Calculated properties

## KSiF₅ [R3m, #160]
r²SCAN results
bulk modulus: 12 GPa

## CrVO4-type GaPO₄ [Cmcm, #63]
r²SCAN results
mean atomic volume: 10.3 Å³/atom
measured: GaPO4 (P3121): volume = 12.60 Å³/atom (173 K, diffraction)

## Ge₂SiSe₄Br₄ [P222₁, #17]
r²SCAN+rVV10 results
calculated band gap: 2.05 eV

## Ag₁₁V₄O₁₆ [P1̄, #2]
r²SCAN results
G: 15 GPa
modulus of elasticity in tension: 41 GPa

## Ni2PtCu2Al5 [P4/mmm]
r²SCAN results
G: 67 GPa
modulus of elasticity in tension: 176 GPa

## Sr₃GeO₅ [Pa3̄, #205]
PBEsol results
mean atomic volume: 15.1 Å³/atom

## Re₃B₄ [P3̄m1, #164], isolated Cu solute atom
r²SCAN results
solution energy of Cu: 2.34 eV
solution energy of Cu referenced to its chemical potential at saturation: 2.34 eV
ΔV per Cu atom: -1.7 Å³
solution enthalpy difference (at saturation minus from the element): 0.00 eV

## Zn3TeS2 [I-4m2], interstitial H
r²SCAN, against HSE06's band edges results
EC − ED: 0.90 eV
EA − EV: 1.28 eV
min(ET − EV, EC − ET) for the deepest defect level: 0.90 eV
ΔE_form(H_i, q = +1) at the VBM: 0.84 eV

## NbNi₆IrPt₃ZnAl₈ [Imm2, #44]
PBEsol results
magnetization M: 0.00 μB per atom

## BeGaAl₂GeN₅ [Cmc2₁, #36]
r²SCAN results
magnetization M: 0.00 μB per atom

## PtGa [Pnma, #62]
r²SCAN results
G: 44 GPa
modulus of elasticity in tension: 116 GPa

## Sc₂BeB₂C [P6̄m2, #187]
r²SCAN results
magnetization M: 0.00 μB per atom

## HfMo7 [C2/m], (110) surface
r²SCAN results
surface energy σ: 2.85 J m⁻²

## Co4(H2PO3)(H3PO2)(H2PO2)2Cl5·3H2O [P1]
r²SCAN+U+rVV10 results
bulk modulus: 29 GPa

## Ge₂MoO₆ [P4₂/mnm, #136]
r²SCAN+U results
theoretical density: 6.19 g/cm^3
energy relative to the most stable decomposition products: 34 meV/atom

## TiMnIr₂ [Fm3̄m, #225]
r²SCAN results
theoretical density: 13.97 g/cm^3
energy relative to the most stable decomposition products: -53 meV/atom
crystal binding energy relative to isolated atoms: 6.32 eV per atom
density of states at the Fermi level: 0.12 per eV per atom

## NiAlCrO₄ [Imma, #74]
r²SCAN+U results
theoretical density: 4.86 g/cm^3

## Ti₂CoPd₅ (111) [Pmmm, #47]
r²SCAN results
surface energy σ: 2.00 J m⁻²

## Sr₃AlHO₄ [I4/mcm, #140]
HSE06 results
calculated Eg (direct): 6.09 eV

## RaHfTe₃ [Pnma, #62]
HSE06 results
calculated band gap: 0.85 eV

## Zn₃V₂O₈ [P4₃32, #212]
HSE06 results
calculated band gap: 4.29 eV
measured: Zn3V2O8 (Cmce): band gap = 2.96 eV (powder, UV-vis absorption edge with integrating sphere)

## MnPdAu [P1, #1]
r²SCAN results
magnetization M: 0.00 μB per atom

## beta-Ga₂O₃, F incorporated on the O sublattice (FO)
a hydrogen-like model (on r²SCAN's band mass) results
remark: a hydrogen-like estimate
HSE06 trap depth of the deepest defect level, relative to the nearest band edge: 0.03 eV
HSE06 donor transition level of the dopant below the conduction-band minimum: 0.03 eV

## Ac₃GeS₂ [I4/mmm, #139]
r²SCAN results
magnetization M: 0.00 μB per atom

## NaInGeSe₄ [I222, #23]
HSE06 results
calculated Eg (direct): 2.21 eV
calculated electronic band gap Eg with SOC included: 2.21 eV

## Ca3Ta4O12F2 [R-3m]
r²SCAN results
G: 97 GPa
modulus of elasticity in tension: 239 GPa

## Mg₂Ni₃Ga (123̄2) [R3̄m, #166], NSP calculation
r²SCAN results
E_vac − EF: 3.99 eV

## BaTh₂N₃F [Pnma, #62]
r²SCAN+rVV10 results
mean atomic volume: 17.9 Å³/atom

## Ba₇LaIn₄Ta₄O₂₄ [P4̄2m, #111]
r²SCAN results
magnetization M: 0.00 μB per atom

## RhAuGe₂ [P3̄m1, #164]
r²SCAN results
G: 35 GPa
modulus of elasticity in tension: 98 GPa

## Nd₂Ir₂O₇ [Cmc2₁, #36]
r²SCAN results
remark: 4f moments left out; the magnetic order is undecided
largest atomic magnetic moment: 0.44 μ_B
saturation magnetization: 0.14 T
absolute value of the spin polarization at EF: 46 %
E(lowest non-FM order) − E(FM): -1 meV per magnetic atom
measured: Nd2Ir2O7 (pyrochlore, Fd-3m): ordered moment = 2.4 μB (powder, for Nd, neutron scattering)

## BiV3O9 [C2221]
HSE06 results
calculated Eg (direct): 4.06 eV